DFT results

La6BO6N3 in Cmc21, temperature: 300
functional: DFT (r2SCAN)
κL along the highest-κ direction at 300 K (r2SCAN, BTE): 2.59 W/(m·K)
isotope-pure κph at T = 300 K, averaged over directions (BTE, r2SCAN): 2.09 W/(m·K)
four-phonon (4ph) share of scattering among the phonons responsible for heat transport at 300 K from the Peierls–Boltzmann equation in r2SCAN: 12.8 %
mean free path above which phonons carry half of the heat at 300 K (Boltzmann transport, r²SCAN): 7.3 nm
a-axis lattice thermal conductivity at 300 K (r2SCAN, phonon BTE): 2.59 W/(m·K)
lattice thermal conductivity along the b axis at 300 K (BTE, r2SCAN): 1.97 W/(m·K)

dicobalt boride in I4/mcm, (101) surface plane
functional: DFT (r2SCAN)
surface energy: 2.79 J/m²

MoRhSi in Pnma
functional: DFT (r2SCAN)
shear modulus G: 117 GPa
Young's modulus (Y): 305 GPa

Ag₂MgGeS₄ in I4̄
functional: derived from AMSET without the carriers' screening of phonons (r2SCAN's bands fitted to HSE06's, with spin-orbit coupling), and from the phonons' Boltzmann equation (r2SCAN)
ZT_max (n-type, T = 600 K, κph scaled from 300 K): 0.484

Ag₄Ga in P2₁/m, spin-orbit: if heavy
functional: anisotropic Eliashberg theory in r2SCAN
anisotropic Migdal–Eliashberg critical temperature Tc (r²SCAN, SOC-corrected where applicable): 0.1 K

Er2Si2O7 in C2/m
functional: DFT (r2SCAN)
shear modulus G: 67 GPa
Young's modulus (Y): 177 GPa
measured: Young's modulus 182 GPa (beta (type C), ceramic, 300 K, nanoindentation)

zinc hexathiohypodiphosphate in C2/m
functional: r2SCAN+rVV10
bulk modulus B0: 36 GPa

YCuSn₂ in P4/nmm
functional: r2SCAN, for the best-conducting or the mean polarisation
remark: above a zero of ε1 at 2.59 eV that is too damped to count
lowest plasmon energy ħω_p (highest-conductivity or averaged polarization): 14.08 eV

HfTaFe₄ in P3̄m1
functional: r2SCAN+rVV10
E_form: -0.16 eV per atom

Bi₃InS₆ in P2₁/m
functional: hybrid DFT (HSE06)
computed minimum direct band gap: 1.81 eV

Na3OBr in Pm-3m
functional: DFT (r2SCAN)
E_form: -1.56 eV per atom

NiAs-type titanium monoantimonide
functional: HSE06 with spin-orbit coupling
E_inv (HSE06, negative for inverted bands): -0.37 eV